1. SnSc6Te4S (C2/m): r2SCAN meta-GGA mean Sn-site bond distance (CN = 6) 2.885 angstrom
2. CuGeNS (R3m): PET-MAD-S 1.6 (machine-learned potential) mean atomic volume 20.1 Å³ per atom
3. Sc2CuAlO5 (P3m1): r2SCAN+rVV10 CBM effective mass 0.65 m₀
4. SiC (P3m1), +2% biaxial strain in the (11-20) plane, other dimensions held: GW (G0W0@r2SCAN) computed direct gap E_g,dir 3.933 eV; vs measured: unstrained SiC (cubic, F-43m): smallest direct gap = 6.0 eV (300 K)
5. scheelite-type barium molybdate (I41/a), uniaxially strained by +3% along [100], zero transverse strain: r2SCAN meta-GGA hole effective mass m_h* harmonically averaged over directions 3.350 m₀, strain energy 3.781 meV/atom, applied uniaxial stress (σ > 0 for tension) 2.723 GPa
6. PdPt5S12 (C2/m), uniaxially strained by +1.6% along [100]: CAM-B3LYP computed energy band gap 3.54 eV
7. Al3CoNi2 (Cmmm): BEEF-vdW computed energy band gap 0.00 eV
8. BiSr2I (Imma): WC CBM effective mass 0.10 m₀
9. calcium phosphide (Ca3P2) (P63/mmc): HSE06 hybrid DFT optical absorption threshold at 10 per micron 2.965 eV, reflectance at 589 nm 19.90 %, refractive index at 589 nm 2.611, extinction coefficient k at 589 nm 0.000, refractive index at 193 nm 1.704, extinction coefficient k at 193 nm 1.670
10. Heusler GaMnCo2 (Fm-3m): PBEsol+DMFT largest lasting magnetic moment of any d shell in the paramagnetic regime 3.241 μB, largest unscreened (instantaneous) d-shell local moment 3.463 μB
11. wolframite-type nickel molybdate, external pressure of 20 GPa: mTASK largest local magnetic moment (spin contribution) 1.670 μB; vs measured: NiMoO4 (C2/m) at ambient pressure: ordered moment = 1.45 μB (for Ni, 1.5 K, neutron powder diffraction)
12. PbCdO2 (Pmm2), external pressure of 8 GPa: DFT-LDA (remark: doubtful) hole effective mass m_h* harmonically averaged over directions 1.531 m₀
13. IrNiCo2Hf4 (Pmm2): r2SCAN meta-GGA mean atomic volume 16.2 Å³ per atom
14. Y4CuZn (P4/mmm): MACE-MPA-0 (machine-learned potential) (remark: without LO-TO splitting) top zone-centre optical mode 135 cm^-1
15. BaFePtP2 (F222), -4.5% uniaxial strain along [110], other dimensions held: DFT (PBEsol) mean nearest-neighbour distance 2.482 angstrom, shortest Ba nearest-neighbour distance 3.212 angstrom, maximum distance from Ba to its first-shell neighbors 4.329 angstrom
16. CrAu7 (P4/mmm): PET-OMat-S (machine-learned potential) E_f 0.01 eV/atom
17. Ni9AuPb2 (P4/mmm): r2SCAN meta-GGA mean atomic volume 13.0 Å³ per atom
18. ZrSnTiS3Se3 (R3): SevenNet-l3i5+D3(BJ) (machine-learned potential) (remark: without LO-TO splitting) top zone-centre optical mode 315 cm^-1
19. InCu2Li6 (Immm): r2SCAN meta-GGA D(E) averaged from about 0.2 eV below to about 0.2 eV above E_F 0.336 states/eV per atom
20. In2Si4O11 (P-1): rev-vdW-DF2 (remark: doubtful) hole effective mass m_h* harmonically averaged over directions 6.206 m₀
21. Cd6Pb2Se7S (Cm): HSE06 hybrid DFT density ρ 7.037 g/cc, mean nearest-neighbour distance 2.725 angstrom, unit-cell edge length a 14.20 angstrom, length of lattice vector b 8.208 angstrom, lattice parameter c 8.358 angstrom, β (conventional cell) 125.8 deg
22. K2RbAgCl4 (P2/m): HSE06+BSE lowest direct exciton binding energy 1.471 eV, reflectance at 589 nm 7.952 %, refractive index at 589 nm 1.786
23. Ta2Se (P4/nmm), (001) plane strained biaxially by -3%: r2SCAN+D3(BJ) (remark: doubtful) strain energy 39.09 meV/atom
24. Fe2Co2Cu5Au3 (Cm), -1.5% biaxial strain in the (001) plane: MACE-MPA-0 (machine-learned potential) mean atomic volume 13.4 Å³ per atom
25. Zr2TiV6Mn3 (Immm), +1% uniaxial strain along [001]: r2SCAN+rVV10 computed energy band gap 0.00 eV
26. Mo2VSn2Se10 (P-3m1): rVV10 density ρ 5.975 g/cc, mean nearest-neighbour distance 2.649 angstrom, unit-cell edge length a 3.654 angstrom, lattice parameter c 30.53 angstrom, mean Se-site bond distance (CN = 3) 2.649 angstrom
27. Heusler AlCo2Nb, external pressure of 2 GPa: PBEsol+DMFT largest lasting magnetic moment of any d shell in the paramagnetic regime 0.528 μB, largest unscreened (instantaneous) d-shell local moment 1.704 μB, mass enhancement m*/m 1.966
28. NiBa2O2F2 (I4/mmm): r2SCAN meta-GGA E_f -2.84 eV/atom
29. Bi2Te3, sheet: PBE0@PBE computed energy band gap 2.09 eV
30. Zn6S2Se3Te (Pm): r2SCAN meta-GGA density ρ 5.040 g/cc, mean nearest-neighbour distance 2.402 angstrom, unit-cell edge length a 6.911 angstrom, length of lattice vector b 4.004 angstrom, lattice parameter c 9.774 angstrom, β (conventional cell) 90.20 deg
31. CsClF6 (R-3): HSE06+BSE lowest direct exciton binding energy 2.979 eV, E_X (lowest bright state) 2.582 eV, optical absorption threshold at 10 per micron 2.528 eV
32. Nb4AgCu3O12 (P1): DFT (PBEsol) mean atomic volume 11.1 Å³ per atom